Computed values

| formula | space group | case | functional | remark | formation energy [eV per atom] | measured |
|---|---|---|---|---|---|---|
| orthorhombic NaV$_2$O$_5$ | Pmmn, no. 59 | - | r2SCAN+D4 | - | -2.60 | - |
| antifluorite Be$_2$B | Fm-3m, no. 225 | - | HSE06+D3 | - | 0.11 | formation enthalpy -16.7 kcal/mol (298 K) |
| Th2Se5 | Pbcn | - | HSE06+D3 | - | -1.84 | - |
| beta-Ag$_2$Te | P2$_1$/c, no. 14 | - | revPBE+D3 | - | -0.02 | formation enthalpy -36 kJ/mol (298.15 K) |
| cubic Rb$_2$TeBr$_6$ | - | - | LAK | - | -1.16 | - |
| tetragonal KAg$_2$PS$_4$ | I-42m, no. 121 | - | revPBE+D3 | - | -0.51 | - |
| B35 FeGe | - | - | DFT-r2SCAN | - | 0.01 | - |
| half-Heusler TiNiSb | - | - | DFT-PBE | - | -0.49 | - |
| L12-ordered Mn$_3$Ir | - | - | HSE06, corrected for spin-orbit coupling | - | -0.32 | - |
| wulfenite (PbMoO4) | I41/a | - | DFT-r2SCAN | - | -1.97 | formation enthalpy -1051.9 kJ/mol (wulfenite, 298.15 K) |
| monoclinic CaCuP$_2$O$_7$ | P2$_1$/c, no. 14 | - | DFT-PBEsol | - | -2.25 | - |
| rocksalt TaC | Fm-3m, no. 225 | - | vdW-DF3-opt2 | - | -0.67 | formation enthalpy -140 kJ/mol (NaCl-type) |
| CaZn2N2 | P-3m1 | - | AM05 | - | -0.40 | - |
| hexagonal La$_3$CuGeSe$_7$ | P6$_3$, no. 173 | - | HSEsol | - | -1.64 | - |
| ferberite (FeWO$_4$) | P2/c, no. 13 | - | r2SCAN, corrected for spin-orbit coupling | - | -2.04 | formation enthalpy -1155 kJ/mol (298 K) |
| Y$_3$Al$_5$O$_{12}$ garnet | - | - | PBE0 | - | -3.44 | formation enthalpy -7177 kJ/mol (298 K, calorimetry) |
| triclinic K$_2$B$_4$O$_7$ | P-1, no. 2 | - | DFT (LDA) | - | -2.70 | K2B4O7 (phase not stated): formation enthalpy -3326.3 kJ/mol (298 K) |
| tetragonal Mo$_5$Si$_3$ | I4/mcm, no. 140 | - | DFT-HSE06 | - | -0.41 | formation enthalpy -309.62 kJ/mol (298 K) |
| β-Mg$_2$Si | - | - | DFT-HSE06 | - | -0.19 | formation enthalpy -63.59 kJ/mol (cubic) |
| Fe3Al2Si3O12 | Ia-3d | - | MS2 | - | -2.37 | formation enthalpy -5265.5 kJ/mol (almandine, 298.15 K) |
| LaPdBi | F-43m | - | revTPSS | - | -0.95 | - |
| hexagonal CaZnOS | P6$_3$mc, no. 186 | - | optB88-vdW | - | -2.08 | - |
| Heusler Co$_2$MnSi | Fm-3m, no. 225 | - | optB88-vdW | - | -0.38 | formation enthalpy -0.439 eV per atom (at 298 K, by direct synthesis calorimetry) |
| tetragonal Na$_3$WO$_4$Cl | P4/nmm, no. 129 | - | DFT-r2SCAN | - | -2.28 | - |
| C15 ScNi$_2$ | - | structure from r2SCAN relaxation | RPA | - | -0.48 | formation enthalpy -129 kJ/mol (give or take 0.024, by direct synthesis calorimetry) |
| TlInP2Se6 | P-1 | - | B3LYP | it relaxed far from the starting structure | -0.35 | - |
| ReSi | P213 | - | PBE0 | - | -0.38 | formation enthalpy -52.7 kJ/mol (cubic, 298 K, uncertainty 20.9 kJ/mol) |
| bytízite (Cu$_3$SbSe$_3$) | - | - | PBE0 | - | -0.28 | formation enthalpy -164 kJ/mol (powder, 298 K, EMF) |
| cubic RbCaF$_3$ | Pm-3m, no. 221 | - | revTPSS | - | -3.42 | - |
| cubic KB$_6$ | Pm-3m, no. 221 | - | HSEsol | - | 0.02 | - |
| orthorhombic Tb$_4$GaSbS$_9$ | Aea2, no. 41 | - | DFT-PBE | - | -1.56 | - |
| orthorhombic La$_3$CuO$_2$S$_3$ | Pnma, no. 62 | - | optB88-vdW | - | -2.62 | - |